FeAlB4 [P6/mmm] by DFT-r2SCAN → mean atomic volume 8 Å³/atom
Bi2SiS5 [C2/c] by r2SCAN+rVV10 → formation energy -0.5 eV per atom
Zn3Mo2N4 [R-3m] by DFT-r2SCAN → ρ_calc 7.23 g/cm³, decomposition energy ΔEd (compound minus competing phases) 98 meV/atom, cohesive energy per atom 4.16 eV per atom, N(EF) 0.14 per eV per atom
LuRhO3 [Pnma], ISPIN = 1 by DFT-r2SCAN → ρ_calc 9.79 g/cm³, cohesive energy per atom 6.07 eV per atom
Sr9La6Al6Re2Tc2O35 [C2/m], (001) surface by DFT-r2SCAN → surface formation energy 1.3 J m⁻²
nickel tellurite [P6_3] by r2SCAN+U → net spin moment 0.0 μB per atom
Tl2Sn2TaO5 [P4mm] by DFT-r2SCAN → ρ_calc 8.24 g/cm³, decomposition energy ΔEd (compound minus competing phases) 67 meV/atom, cohesive energy per atom 5.02 eV per atom, N(EF) 0.08 per eV per atom
thorium monocarbide [C2/m] by DFT-r2SCAN → compression modulus 101 GPa [experimental value: ThC (Fm-3m): bulk modulus = 147 GPa (for a composition of about ThC₀.₉₅, at 300 K, by x-ray diffraction under pressure, on a powder)]
CaCr6Sn [Cmcm] by DFT-r2SCAN → maximum local magnetic moment 3.01 μ_B, saturation magnetization 0.00 T
lithium indium selenide [R-3m] by AMSET (on r2SCAN's bands) → electron mobility in the cell 48.5 cm² V⁻¹ s⁻¹, hole drift mobility in the PV cell 13.4 cm² V⁻¹ s⁻¹
La2CoSb3 [P4/nmm] by r2SCAN+rVV10 (remark: the magnetic order is undecided) → net spin moment 0.2 μB per atom
Pd3Hg5Te [P-4m2] by r2SCAN+rVV10 → modulus of rigidity 20 GPa, E-modulus 56 GPa
Ni2SnRuO6 [P2_1/m] by r2SCAN+U+rVV10 → formation energy -1.4 eV per atom
Na4MgWO6 [C2/m], (010) face by r2SCAN+rVV10 → surface formation energy 0.9 J m⁻²
Ac2NI3 [Pbcn] by DFT-r2SCAN → r2SCAN-calculated ε_inf 5.02
MgAg2 [Immm], ISPIN = 1 by DFT-r2SCAN → formation energy -0.1 eV per atom
B2S [P-3m1], (0001) face by DFT-r2SCAN → surface formation energy 0.4 J m⁻²
CuBO2 [I-42d] by DFT-r2SCAN → mean atomic volume 8 Å³/atom
K2Na4PI3 [P-3m1], (01-13) face by DFT-r2SCAN → surface formation energy 0.2 J m⁻²
NbZn [P4/mmm] by PET-MAD, harmonic, on a structure that the potential relaxed and DFT didn't → minimum optical mode frequency at Γ from a machine-learning force field (MLFF, imaginary modes negative) 169 cm^-1, maximum phonon frequency at Γ from a machine-learned interatomic potential (no NAC) 243 cm^-1, minimum phonon frequency over cell-doubling q-points with a machine-learned interatomic potential (negative values denote imaginary frequencies) 49 cm^-1, most negative phonon frequency (MLIP, 0 if no imaginary modes) 0 cm^-1, highest phonon frequency from a machine-learned interatomic potential 249 cm^-1, average vibrational frequency calculated with a machine-learned force field 162 cm^-1
Cu2FeF6 [P2_1/c] by r2SCAN+U → formation energy -2.1 eV per atom
CaTiSi2Se6 [R3] by DFT-r2SCAN → ρ_calc 3.96 g/cm³, decomposition energy ΔEd (compound minus competing phases) 48 meV/atom, cohesive energy per atom 4.17 eV per atom
In2MoO3 [P3] by DFT-r2SCAN → formation energy -1.5 eV per atom
Hf2Ti2Pd [I4/mmm] by DFT-r2SCAN → formation energy -0.3 eV per atom
lithium pertechnetate [Cmcm] by DFT-r2SCAN → compression modulus 29 GPa
Na2Fe2Ru2O9 [P-3c1] by DFT-r2SCAN → net spin moment 0.0 μB per atom
Ba3WInP4 [P2_12_12_1] by DFT-r2SCAN → ρ_calc 5.01 g/cm³, decomposition energy ΔEd (compound minus competing phases) 142 meV/atom, cohesive energy per atom 4.18 eV per atom, N(EF) 0.54 per eV per atom
ZnGe2Sb2 [C2/m], start: HSE06 by G0W0@HSE06 with spin-orbit coupling → energy margin of the topological classification (G0W0) 0.27 eV, E_inv (G0W0, negative for inverted bands) -0.27 eV, lasting inversion energy from one-shot GW -0.27 eV
KGd2Cl4 [C2/m] by DFT-r2SCAN → compression modulus 31 GPa
Mg3CrSe4 [Pm-3m] by DFT-r2SCAN → modulus of rigidity 47 GPa, E-modulus 115 GPa
GeV2S7 [P1] by r2SCAN+rVV10 → ρ_calc 3.02 g/cm³, decomposition energy ΔEd (compound minus competing phases) 39 meV/atom, cohesive energy per atom 4.27 eV per atom
CoSc2VN4 [Pmn2_1] by DFT-r2SCAN → mean atomic volume 10 Å³/atom